Computed values

Crystal; Symmetry; Theory; Remark; Total magnetic moment per atom [μB per atom]; measured
CsBa6ScRu4O18; P3m1; r²SCAN+rVV10; -; 0.00; -
calcite-type VBO3; R-3c; r²SCAN+U; -; 0.40; saturation moment per atom 0.362 μB (single crystal, static magnetisation)
hexagonal B36 Tm1 V17; P6/mmm; GGA-PBEsol; 4f moments left out; 0.00; -
RbBe2(BO3)F2; R32; r²SCAN; -; 0.00; -
Cs3Bi2Ta3O12; C2/m; r²SCAN+rVV10; -; 0.00; -
monoclinic Bi2 O8 Se2; C2/c; HSE06+D3; -; 0.00; -
CsCoGaRuO6; C2221; r²SCAN+rVV10; -; 0.00; -
trigonal C5 Sc4 Ta2; P-3m1; r²SCAN; the magnetic order is undecided; 0.02; -
rhombohedral As1 Ba2 Cl1; R-3m; HSE06+D3; -; 0.00; -
triclinic K2 O4 Zr1; P-1; r²SCAN; -; 0.00; -
kappa-Co3AlC; Pm-3m; r²SCAN; -; 0.57; -
triclinic Ag3 Cl2 F2; P-1; r²SCAN; the magnetic order is undecided; 0.09; -
rhombohedral Ca3 Cu2; R-3; r²SCAN; -; 0.00; -
trigonal F5 Sn2 Tl1; P3; r²SCAN; -; 0.00; -
hexagonal Au2 Na3 Pt1 Sn3; P-62m; r²SCAN; -; 0.00; -
orthorhombic Ge1 Pb1 Sn1 Y1; Cmcm; DFT-LDA; -; 0.00; -